Computed values

formula  symmetry  case  method  remark  result  experiment
AgCu$_4$Rh$_3$  Cm, No. 8  -  r2SCAN  -  D$_{calc}$ 10.53 g/cm³; ⟨d$_{NN}$⟩ 2.598 Å; lattice parameter a 18.06 Å; b-axis lattice constant 2.676 Å; unit cell dimension c 4.512 Å; angle between the a and c axes of the conventional cell 103.9 degrees  -
Co$_4$GeMn$_2$Si  P4/mmm, No. 123  -  WC  -  calculated bandgap 0.00 eV  -
BrCl$_{14}$Sb$_3$  I4/m, No. 87  -  HSE06  -  calculated bandgap 1.27 eV  -
FeMn$_2$Si  P4/mmm, No. 123  -  PBEsol  -  lowest Γ-point phonon frequency excluding acoustic modes (imaginary reported as negative) 234.2 cm-1  -
Ga$_5$Mn$_2$Ti  I4/mmm, No. 139  -  PET-OMat-S (machine-learned potential)  -  lowest Γ-point phonon frequency excluding acoustic modes (imaginary reported as negative) 102.2 cm-1  -
Ru4CuAl3  P4/mmm  -  r2SCAN  -  formation energy per atom -0.42 eV/atom  -
CrMg$_5$Ni$_2$O$_8$  P4/mmm, No. 123  -  PBEsol  -  cell volume per atom 9.3 Å³ per atom  -
tantalum pentoxide (Ta$_2$O$_5$)  C2/m, No. 12  -  PET-OMAD-S (machine-learned potential)  -  cell volume per atom 18.1 Å³ per atom  Ta2O5 (Pmmm): volume 12.73 Å³/atom (diffraction)
Se$_6$SnTe$_4$Ti$_4$  P3m1, No. 156  -  SG4  doubtful: it includes the strain energy of another functional's geometry  formation energy per atom -0.79 eV/atom  -
C$_3$Ge$_7$  Cm, No. 8  -  PET-OMAD-S (machine-learned potential)  -  formation energy per atom 0.50 eV/atom  -
N$_3$TiVZr  P$\bar{3}$m1, No. 164  P-3m1 order with 0% unlike pairs  WC  -  density of states within about 0.4 eV of the Fermi energy 0.576 states/eV per atom  -
Bi$_2$S$_2$Se  R$\bar{3}$m, No. 166  -  rMS-RPBEl  doubtful: it includes the strain energy of another functional's geometry  formation energy per atom -0.21 eV/atom  -
Ge$_6$PbSe$_3$Te$_4$  R3m, No. 160  -  rev-vdW-DF2  -  cell volume per atom 26.3 Å³ per atom  -
InNaS  R$\bar{3}$m, No. 166  on the lattice of InCuS  PBEsol  -  calculated bandgap 0.00 eV  -
HfSe$_8$TiZr$_2$  C2, No. 5  on the lattice of HfTiZr2S8  r2SCAN+D3(BJ)  -  density of states within about 0.4 eV of the Fermi energy 0.164 states/eV per atom  -
CrPt$_2$Zn  P4/mmm, No. 123  -  LDA  doubtful: it includes the strain energy of another functional's geometry  formation energy per atom -0.31 eV/atom  -
Ag$_3$Ga$_2$LaO$_6$  C2/m, No. 12  +2% uniaxial strain along [100], other dimensions held  LDA  -  calculated direct band gap 0.985 eV  -
CdF$_6$MgNa$_2$  R3, No. 146  -  evGW0@r2SCAN  -  calculated bandgap 8.97 eV  -
CoPt  Pnma, No. 62  -  r2SCAN+rVV10  -  formation energy per atom -0.11 eV/atom  CoPt (P4/mmm): formation enthalpy -25 kJ/mol (thermochemical compilation)
Co$_6$Ge$_2$NiSi$_2$  P3m1, No. 156  -  PBEsol  -  density of states within about 0.4 eV of the Fermi energy 0.913 states/eV per atom; spin polarization near the Fermi level -23.22 %; largest atomic spin magnetic moment 1.069 μ_B  -
PSO  I4/mmm  -  LDA  -  density of states within about 0.2 eV of the Fermi energy 0.140 states/eV per atom  -
MgZn5S6  C222  on the lattice of MgCd5S6  r2SCANh  -  calculated direct band gap 2.598 eV  -
ordered Ba$_{0.8}$Ca$_{0.2}$O  I4/m, No. 87  -  rigid-ion Morse (force field)  -  elastic stiffness c44 19.68 GPa; Poisson's ratio from the Hill-averaged bulk and shear moduli 0.278; aggregate compressional wave velocity V$_P$ 4.299 km/s; v$_t$ (polycrystal) 2.383 km/s; Debye temperature Θ$_D$ from the average sound velocity 294.8 K  -
O$_7$Y$_5$  C2/m, No. 12  +4.5% uniaxial strain along [010], other dimensions held  HISS  -  density of states within about 0.4 eV of the Fermi energy 0.131 states/eV per atom; ΔE vs. the undeformed cell 24.11 meV/atom; applied uniaxial stress (σ > 0 for tension) 12.08 GPa  -